DFT results

We ran mBEEF on Sr$_{2}$HFCl$_{2}$ in P-4m2 and found that its calculated maximum bandgap in the neighbourhood of the Fermi energy is 5.294 eV and its calculated energy of the lowest unoccupied state relative to the highest occupied state is 5.294 eV.
We ran hybrid DFT (HSE06) on In3Ga2Al2As7 in I-4m2 and found that its calculated maximum bandgap in the neighbourhood of the Fermi energy is 1.096 eV and its calculated energy of the lowest unoccupied state relative to the highest occupied state is 1.096 eV.
We ran hybrid DFT (HSE06) on SrLa$_{2}$ZrO$_{6}$ in R3 and found that its calculated maximum bandgap in the neighbourhood of the Fermi energy is 5.721 eV and its calculated energy of the lowest unoccupied state relative to the highest occupied state is 5.721 eV.
We ran hybrid DFT (HSE06) on Cl incorporated on the Se sublattice (ClSe) (site 7 of 7) in a sheet of ordered SnS$_{0.25}$Se$_{1.75}$ (1 in 21) and found that its calculated maximum bandgap in the neighbourhood of the Fermi energy is 1.496 eV and its calculated energy of the lowest unoccupied state relative to the highest occupied state is 0.000 eV.
We ran HSE03 on neutral He in an interstitial position (He$_{i}$) in La$_{3}$MnGaSe$_{7}$ in P6$_{3}$ (24-atom cell) (remark: not the ground state) and found that its calculated maximum bandgap in the neighbourhood of the Fermi energy is 2.104 eV, its calculated energy of the lowest unoccupied state relative to the highest occupied state is 2.104 eV, its total spin magnetic moment of the cell is 10 Bohr magnetons and its largest local magnetic moment (spin contribution) is 4.516 Bohr magnetons.
When RbAuS$_{2}$O$_{8}$ in P-1 is calculated with DD-RSH-CAM, the calculated maximum bandgap in the neighbourhood of the Fermi energy is 6.217 eV and the calculated energy of the lowest unoccupied state relative to the highest occupied state is 6.217 eV.
We ran r2SCAN+rVV10 on YScCu$_{2}$O$_{2}$Se$_{2}$ in P4mm and found that its calculated maximum bandgap in the neighbourhood of the Fermi energy is 1.438 eV and its calculated energy of the lowest unoccupied state relative to the highest occupied state is 1.438 eV.
When Pb$_{5}$Cd$_{2}$Se$_{2}$Te$_{5}$ in Cm is calculated with hybrid DFT (HSE06), the calculated maximum bandgap in the neighbourhood of the Fermi energy is 0.632 eV and the calculated energy of the lowest unoccupied state relative to the highest occupied state is 0.632 eV.
We ran hybrid DFT (HSE06) on In4GaP2Sb3 in P1 and found that its calculated maximum bandgap in the neighbourhood of the Fermi energy is 0.289 eV and its calculated energy of the lowest unoccupied state relative to the highest occupied state is 0.289 eV.
We ran hybrid DFT (HSE06) on B incorporated on the Ga sublattice (BGa) (site 4 of 5) in ordered Ga$_{0.625}$Al$_{0.375}$N in R3m (5% B) and found that its calculated maximum bandgap in the neighbourhood of the Fermi energy is 3.475 eV and its calculated energy of the lowest unoccupied state relative to the highest occupied state is 3.475 eV.
We ran HISS on Pb incorporated on the Ni sublattice (PbNi) in wolframite NiWO$_{4}$ (1 in 4) (remark: not the ground state) and found that its calculated maximum bandgap in the neighbourhood of the Fermi energy is 3.283 eV, its calculated energy of the lowest unoccupied state relative to the highest occupied state is 3.283 eV, its total spin magnetic moment of the cell is 6 Bohr magnetons and its largest local magnetic moment (spin contribution) is 1.805 Bohr magnetons. Experiment gives undoped NiWO4 (wolframite, P2/c) a band gap of 2.97 eV.
When Ga incorporated on the Cd sublattice (GaCd) in ordered Cd$_{0.2}$Zn$_{0.8}$O in I-4m2 (1 in 5) is calculated with hybrid DFT (HSE06), the calculated maximum bandgap in the neighbourhood of the Fermi energy is 1.749 eV and the calculated energy of the lowest unoccupied state relative to the highest occupied state is 0.000 eV.
When Se incorporated on the O sublattice (SeO) in scheelite-type CaMoO$_{4}$ in I4$_{1}$/a (1 in 16) is calculated with vdW-DF3-opt1, the calculated maximum bandgap in the neighbourhood of the Fermi energy is 1.837 eV and the calculated energy of the lowest unoccupied state relative to the highest occupied state is 1.837 eV. Measurements on undoped CaMoO4 (I41/a) find a band gap of 3.87 eV (powder, optical band gap).
We ran DFT (LDA) on a neutral Te vacancy (3-fold site) in a sheet of Sb2Te5 (35-atom cell) and found that its calculated maximum bandgap in the neighbourhood of the Fermi energy is 0.468 eV and its calculated energy of the lowest unoccupied state relative to the highest occupied state is 0.468 eV.
We ran DFT (r2SCAN) on Te incorporated on the Al sublattice (TeAl) in AgAlS$_{2}$ in P3m1 (11.1% Te) (remark: doubtful: this method may have relaxed the cell to another structure than the given one) and found that its calculated maximum bandgap in the neighbourhood of the Fermi energy is 1.339 eV. As measured, undoped AgAlS2 (I-42d) has a band gap of 3.13 eV (single crystal, room-temperature gap).
We ran mBEEF on SbPbF$_{7}$ in P-1 and found that its calculated maximum bandgap in the neighbourhood of the Fermi energy is 4.460 eV and its calculated energy of the lowest unoccupied state relative to the highest occupied state is 4.460 eV.